With HSE06+D3, we obtain for C8H6S2 (space group #14) (+0.75% uniaxial strain along [001]) a computed E_g of 3.48 eV.

In experiments on unstrained C4H10N2O4 (P212121), the optical gap is 5.1 eV (single crystal, UV-vis absorbance and diffuse reflectance edge). With HSE06+D3, we obtain for C4H10N2O4 (space group #19) (-1% biaxial strain in the (001) plane) a computed E_g of 6.61 eV.

Experiment gives Al1 C1 Ti2 (MAX phase) a band gap of 0 eV (metallic, no gap). Calculations on Al1 C1 Ti2 (space group #160) with r2SCAN yield a computed E_g of 0.00 eV.

With HSE06, we obtain for Au1 Cu2 Hf2 In2 Ni1 (space group #115) a computed E_g of 0.00 eV.

Calculations on C16H4Cl4N4 (space group #2) with DD-PBE0 yield a computed E_g of 3.02 eV.

With HSE06, we obtain for ordered Cu2Cd0.5Hg0.5Br4 (space group #38) a computed E_g of 1.60 eV.

Measurements on unstrained Ba1 Cd2 P2 (P-3m1) find a band gap of 1.51 eV (extrapolated with Varshni's formula, for 0 K, by photoluminescence). With HSE06@PBE, we obtain for Ba1 Cd2 P2 (space group #164) (+3% biaxial strain in the (11-20) plane, other dimensions held) a computed E_g of 1.08 eV.

With HSE06, we obtain for Ag1 Co2 In2 Pd3 (space group #160) a computed E_g of 0.00 eV.

Calculations on Sb4SSe5 (space group C2/m) with PBEsol yield a computed E_g of 0.00 eV.

Calculations on F6 Ge1 Sr1 (space group #225) with rev-vdW-DF2 yield a computed E_g of 5.95 eV.

Calculations on C2 Sb1 Sn1 Zr4 (space group #187) with HSE06 yield a computed E_g of 0.00 eV.

With LDA, we obtain for Cr1 Cs1 O6 S1 (space group #149) (spins parallel) (remark: doubtful: the gap is so narrow that the bands may be crossed or inverted) a computed E_g of 0.12 eV.

With B1WC, we obtain for Al1 As6 In5 (space group #157) a computed E_g of 0.81 eV.

With LDA, we obtain for Pt4 S7 Se3 Zr1 (space group #156) (+0.8% biaxial strain in the (0001) plane) (remark: doubtful: the gap is so narrow that the bands may be crossed or inverted) a computed E_g of 0.07 eV.

Calculations on Co1 Ni5 Si3 (space group #119) with rev-vdW-DF2 yield a computed E_g of 0.00 eV.

Experiment gives unstrained Nb1 O4 Sc1 (monoclinic wolframite-type, P2/c) a band gap of 4.8 eV (powder, UV-vis diffuse reflectance). Calculations on Nb1 O4 Sc1 (space group #65) (+0.8% uniaxial strain along [100]) with GW (G0W0 from r2SCAN) yield a computed E_g of 3.60 eV.

Calculations on ordered Ru3Al2Si0.5Ge0.5 (space group #12) with TM yield a computed E_g of 0.00 eV.

Calculations on Al1 As3 In5 N3 (space group #156) (+3% shear strain between [0001] and [11-20]) with HSE06 yield a computed E_g of 0.00 eV.

Calculations on Sb4 Se7 Si1 (space group #164) (on the lattice of SiSb4Te7) with vdW-DF3-opt2 yield a computed E_g of 0.00 eV.

In the lab, unstrained Mo2C (Pbcn) shows a band gap of 0 eV (a metal, no gap). With HISS, we obtain for orthorhombic Mo2C (+1.5% biaxial strain in the (100) plane) a computed E_g of 0.00 eV.

In the lab, O2 Te1 (P41212) shows an optical gap of 3.5 eV. Calculations on O2 Te1 (space group #46) with r2SCAN0 yield a computed E_g of 4.86 eV.

Calculations on Co1 Ir1 La1 O6 (space group #149) (at 2 GPa) with HSE06 (remark: doubtful) yield a computed E_g of 1.01 eV.

With TPSSh, we obtain for Bi2 O6 Sr1 Ti1 (space group #146) (at 3 GPa) a computed E_g of 3.68 eV.

Calculations on Al7 Co5 (space group #38) with r2SCAN yield a computed E_g of 0.00 eV.

With vdW-DF, we obtain for B2 Bi5 Ga2 In1 (space group #160) a computed E_g of 0.00 eV.

With r2SCAN, we obtain for C1 Hf1 Mn1 (space group #189) (-2.4% biaxial strain in the (0001) plane, other dimensions held) a computed E_g of 0.00 eV.

With PBEsol, we obtain for Mn1 Pd5 Sb1 (space group #123) a computed E_g of 0.00 eV.

Calculations on As1 F1 O1 (space group #9) with TASK yield a computed E_g of 5.58 eV.

Calculations on ordered PbS0.75Se0.25 (space group #38) with M05 yield a computed E_g of 2.14 eV.

With HSE06, we obtain for LiAlSiGeO6 (space group P2) (+0.5% biaxial strain in the (010) plane) a computed E_g of 6.27 eV.

Calculations on Au2 Ge1 Se3 (space group #44) with r2SCAN yield a computed E_g of 0.00 eV.

With PBEsol0, we obtain for Sc2Y2GaN5 (space group R-3m) a computed E_g of 1.90 eV.